Computed values

GGA-PBE run on CsCl-type cobalt monosilicide (space group Pm-3m) finished: average DOS within approximately ±0.2 eV of the Fermi level = 0.837 states/eV per atom, mean Fermi speed = 2.526 10⁵ m/s, spin polarization P close to the Fermi level = -57.40 %, maximum local spin moment = 0.599 μ_B
LDA run on Ge7Se6Te (space group C2/m), at 4.5 GPa finished: atomic volume = 20 Å3/atom
GGA-PBEsol run on NbCuBr2F (space group P2/m) finished: ΔH_f = -0.7 eV/atom
LDA run on rhombohedral indium monoselenide, under uniaxial strain of -1.6% in the [11-20] direction (remark: doubtful: the gap is so narrow that the bands may be inverted) finished: effective mass of electrons = 0.05 m_e [observed: unstrained InSe (layered, R3m): electron mass 0.081 m_e (along c, cyclotron resonance)]
GGA-PBEsol run on ordered In0.5Al0.5N (space group Cm), under uniaxial strain of -0.75% in the [010] direction finished: calculated E_g^dir = 1.213 eV [observed: In0.5Al0.5N (alloy, wurtzite, P63mc): optical gap 2.56 eV (film, sputtered on sapphire, degenerate n-type 10^20-10^21 cm-3, Burstein-Moss shifted)]
PET-OMAD-S (machine-learned potential) run on SrAg4AsSb (space group R3m) finished: atomic volume = 21 Å3/atom
mBJ run on ordered AlP0.25As0.75 (space group R3m) finished: effective mass of electrons = 0.36 m_e
GGA-PBE run on BiSbTe3, two-dimensional structure finished: conduction band minimum below the vacuum level = 4.5 eV
GGA-PBE run on antiperovskite ZnCNi3 finished: atomic volume = 11 Å3/atom
GGA-PBEsol run on platinum diselenide, two-dimensional structure, +4% in-plane uniaxial strain perpendicular to the shortest lattice vector, other dimensions fixed finished: mean nearest-neighbor separation = 2.507 Å, thickness between the outermost atoms = 2.511 Å, shortest Pt nearest-neighbour distance = 2.507 Å, longest Pt–X distance (X = first-shell neighbor) = 2.530 Å
GGA-PBE run on MgSiSb2 (space group R-3m) finished: ΔH_f = 0.1 eV/atom
r²SCAN run on ruthenium cobalt nickel silicide Ru2CoNi2Si10 (space group R3m) finished: a-axis length = 3.817 Å, cell parameter along the c axis = 48.43 Å, mass density = 5.375 g/cm^3, mean nearest-neighbor separation = 2.324 Å
PET-OMat-S (machine-learned potential) run on Co-Pd compound Co6Pd (space group P-3m1) finished: bulk modulus B_0 = 171 GPa
LAK run on AgH4GaO4 (space group P2/m) finished: effective mass of electrons = 0.38 m_e
GGA-PBE run on titanium molybdenum chromium boride TiMo2CrB4 (space group Amm2) finished: a-axis length = 6.081 Å, b-axis lattice constant = 3.119 Å, cell parameter along the c axis = 8.332 Å, mass density = 7.042 g/cm^3, mean nearest-neighbor separation = 2.047 Å, shortest Mo nearest-neighbour distance = 2.284 Å
PBE+D3 run on ordered In0.25Ga0.75Se (space group Cm), under uniaxial strain of +2.25% in the [100] direction, other dimensions fixed finished: effective mass of electrons = 0.11 m_e
SevenNet-0 (machine-learned potential) run on magnesium metasilicate (space group Imm2), initial space group Cm finished: energy relative to the Imm2 phase = 0.00 meV atom⁻¹
GGA-PBEsol run on lithium vanadium fluoride LiVF5 (space group C2/c), ferromagnetic order (remark: doubtful) finished: a-axis length = 8.150 Å, b-axis lattice constant = 6.563 Å
GGA-PBEsol run on sodium hexafluoroantimonate (space group Fm-3m) finished: mean high-frequency relative permittivity = 1.752, direction-averaged n(0) = 1.323, signed birefringence (n_ε − n_ω) = 0.000, softest optical mode frequency at q = 0 (negative if unstable) = 15.84 cm-1
GGA-PBEsol run on ordered SnS0.125Te0.875 (space group Pmmm), -3% isotropic strain within the (100) plane finished: longest Sn–X distance (X = first-shell neighbor) = 3.206 Å, strain perpendicular to the (100) plane = 2.211 %
HSE06@PBE run on niobium pentoxide (space group Cmmm) finished: calculated E_g^dir = 4.065 eV [observed: Nb2O5 (orthorhombic, Pbam): band gap 3.5 eV]
GW (G0W0 from PBEsol) run on WSTe (space group R3m), pressure: 1 GPa finished: calculated E_g^dir = 1.743 eV
rev-vdW-DF2 run on WVS2Se2 (space group P3m1) finished: net magnetization = 0.1 Bohr magnetons per atom
GGA-PBE run on Na-Hg compound Na2Hg (space group I4/mcm) finished: softest optical mode frequency at q = 0 (negative if unstable) = 32.01 cm-1